{"formula": "intermetallic SrTi2Pt2", "sg": "I4/mmm, no. 139", "xc": "hybrid DFT (HSE06)", "remark": "doubtful: it includes the strain energy of another functional's geometry", "E_form [eV/atom]": -0.81}
{"formula": "magnesium cadmium selenide MgCdSe2", "sg": "R3m, no. 160", "xc": "HISS+SOC", "calculated energy band gap [eV]": 2.42}
{"formula": "Ge3Si6Sn", "sg": "Imm2, no. 44", "case": "-1.5% biaxial strain in the (100) plane", "xc": "GFN1-xTB (tight binding)", "remark": "without LO-TO splitting", "highest-frequency Γ mode without LO–TO splitting [1/cm]": 451}
{"formula": "FeSn", "sg": "Cmmm", "measured": "FeSn (P6/mmm): volume 18.15 Å³/atom (diffraction)", "xc": "BEEF-vdW", "average volume per atom [Å3/atom]": 18.4}